Computed values

IrAsTe, (010) film, about 12 Å thick, with Se for the outermost Te
functional: optB86b-vdW
ionization potential (IP): 5.49 eV

Ga3N2P (10-10) surface (space group P31m), thickness t = 5.1 Å
functional: GAM
ionization potential (IP): 5.48 eV

K2CuVSe4 (1 0 0) surface (space group Fddd), thickness t = 4.2 Å
functional: HSE06 hybrid DFT
ionization potential (IP): 4.91 eV

Al2PAs (space group Pmn21), (100) surface, 3.9 Å film
functional: PBEsol+D3(BJ)
ionization potential (IP): 5.70 eV

LaSF (11-20) surface (space group P-6m2), thickness t = 8.2 Å
functional: vdW-DF-cx
ionization potential (IP): 5.43 eV

CoI3 (space group R-3), sheet, 2 layers
functional: HSE12s+SOC
ionization potential (IP): 5.67 eV

TlAu3O6 (space group C2/m), sheet, thickness 1 layer
functional: HISS
ionization potential (IP): 8.12 eV

CaMgSi2P4 (1 0 0) surface (space group I-4), thickness t = 9.5 Å
functional: GGA-PBEsol
ionization potential (IP): 5.29 eV

Rb4SeTe (11-20) surface (space group R-3m), thickness t = 8.7 Å
functional: GGA-PBEsol
ionization potential (IP): 3.55 eV

AgIn2Te3I (0 1 0) surface (space group Cm), thickness t = 8.9 Å
functional: GGA-PBEsol
ionization potential (IP): 5.06 eV

ZrSe2 (space group R-3m), sheet, 3 layers
functional: r2SCAN+D3(BJ)
ionization potential (IP): 5.95 eV
experiment: ZrSe2 (P-3m1): ionisation energy 6.12 eV (single crystal, (001) face, photoemission)

Hf2TiSnS8 (space group C2/m), sheet, thickness 1 layer
functional: HISS
ionization potential (IP): 7.43 eV